Computed values

Compound  Space group  Case  experiment  Method  Result
ThCr2Si2-type KNi₂Se₂  -  -  -  GGA-PBE  enthalpy of formation -0.52 eV atom⁻¹
KRhIn3  Pm-3m  -  -  r²SCAN  cell volume per atom 27.8 Å³ per atom
CdI2-type MgI2  P-3m1  -  formation enthalpy -364.1 kJ/mol (quoted from a thermochemical compilation)  rev-vdW-DF2  enthalpy of formation -1.09 eV atom⁻¹
monoclinic Cs₂I₆NaSb  P2₁/c, monoclinic  -  -  r²SCAN+rVV10  crystallographic density D_x 4.44 g cm⁻³; E_compound − E_competing phases 25 meV/atom; cohesive energy per atom 2.59 eV atom⁻¹
VV⁰ in 3C-SiC with back Ge at (−2, +2, −2)% strain  -  -  -  VASP (PBE)  fine-structure parameter D 1537 MHz; rhombic zero-field splitting 105 MHz
trigonal MnO₆SbTl  P312, trigonal  -  -  r²SCAN+U  cell volume per atom 11.9 Å³ per atom
ThRu3B2  P6/mmm  -  -  r²SCAN+rVV10  enthalpy of formation -0.55 eV atom⁻¹
orthorhombic Pd₄Se  Cmcm, orthorhombic  -  -  r²SCAN  net magnetic moment μ 0.00 μB per atom
AlBMo MAB phase  Cmcm, orthorhombic  -  volume 11.61 Å³/atom (diffraction)  r²SCAN  cell volume per atom 11.6 Å³ per atom
tetragonal CoSi₃Th  I4mm, tetragonal  point defect Hᵢ  -  r²SCAN  binding energy for single-H insertion -0.71 eV; V(host + one H atom) − V(host) 2.2 Å³; change in total magnetic moment of the cell on adding one H atom 0.00 μ_B
monoclinic CF₂OTh₂  P2/m, monoclinic  (001) face  -  HSE06, with the vacuum from r²SCAN+rVV10  ionization potential from the HSE06 hybrid functional 3.45 eV; depth of the HSE06 conduction band minimum below the vacuum level 1.13 eV
Pb2ScNbO6  R3  -  -  r²SCAN  crystallographic density D_x 7.90 g cm⁻³; E_compound − E_competing phases 13 meV/atom; cohesive energy per atom 5.82 eV atom⁻¹
Ho2RhSi3  P63/mmc  (0001) surface  -  r²SCAN  E_surf 1.86 J m-2
Sn impurity in Al₃₉Ga₆In₃N₄₈  -  -  -  Ours   (r²SCAN, Freysoldt)  depth of the (+1/−1) charge-state transition level 0.186 eV; effective Hubbard U of the defect -0.150 eV; defect photoionization energy 1.56 eV
trigonal KNaP₂Th  P3̄m1, trigonal  (011̄3) face  -  r²SCAN+rVV10  E_surf 0.54 J m-2
thortveitite-type O₇P₂Zn₂  -  -  O7P2Zn2 (α, C2/c): density 4.13 g/cm³ (single crystal, X-ray density, X-ray diffraction)  r²SCAN  crystallographic density D_x 4.28 g cm⁻³; E_compound − E_competing phases 7 meV/atom; cohesive energy per atom 4.87 eV atom⁻¹